Crystal; Symmetry; System; Method; Remark; Result; expt.
NaNbO3; Pm-3m; -; SCAN; doubtful: it includes the strain energy of another functional's geometry; formation energy -2.79 eV/atom; NaNbO3 (orthorhombic perovskite, Pbcm): formation enthalpy -1299 kJ/mol, or -2.692 eV/atom (powder, 298 K, oxide melt solution calorimetry with thermochemical cycle)
TiWTaC3; P3m1; -1.5% biaxial strain in the (0001) plane; PET-MAD-S 1.6 (machine-learned potential); -; "strain energy Es 6.280 meV atom⁻¹; average in-plane stress (tensile positive) -6.490 GPa"; -
orthorhombic CSi3O8; Cmmm, No. 65; -; MACE-MPA-0 (machine-learned potential); without LO-TO splitting; highest-frequency Γ mode without LO–TO splitting 937 cm-1; -
orthorhombic Rh2Co4Ni; Imm2, No. 44; -0.8% isotropic strain within the (100) plane; PBE; -; volume 11.9 A^3/atom; -
Mg4SeTe3; P3m1; -1.5% biaxial strain in the (0001) plane; LDA; -; "a 4.366 Å; c lattice constant 14.59 Å; theoretical density 3.852 g/cm3; mean nearest-neighbour (NN) spacing 2.663 Å; minimum first-shell distance around Se 2.542 Å; d_max from Se to its first coordination shell 2.611 Å"; -
YGaAl2N4; Cm; -; PBEsol; -; "theoretical density 4.486 g/cm3; mean nearest-neighbour (NN) spacing 1.939 Å; a 12.03 Å; lattice constant b 3.285 Å; c lattice constant 5.681 Å; conventional-cell β 117.6 deg"; -
HfZr3O8; I-42m; -1% uniaxial strain along [110]; PET-MAD-S 1.6 (machine-learned potential); -; volume 11.2 A^3/atom; -
CaMnBi2; I-4m2; +4.5% uniaxial strain along [100]; PBEsol; -; calculated energy band gap 0.00 eV; unstrained CaMnBi2 (P4/nmm): band gap 0 eV (a metal, no gap)
orthorhombic Ga2B2N3As; Pmm2, No. 25; at a pressure of 2 GPa; rVV10; -; volume 13.9 A^3/atom; -
SiS2; P21/c; -; B3LYP; -; calculated minimum direct band gap 4.635 eV; -
monoclinic Si2GeN4; P21/m, No. 11; +2.4% isotropic strain within the (100) plane; PBEsol; -; "directional harmonic mean hole mass ⟨1/mh*⟩⁻¹ 1.105 m_e; average in-plane stress (tensile positive) 9.830 GPa"; -
trigonal stannic oxide (SnO2); P3221, No. 154; -; SevenNet-0 (machine-learned potential); -; energy relative to the C2221 phase -54.23 meV atom⁻¹; -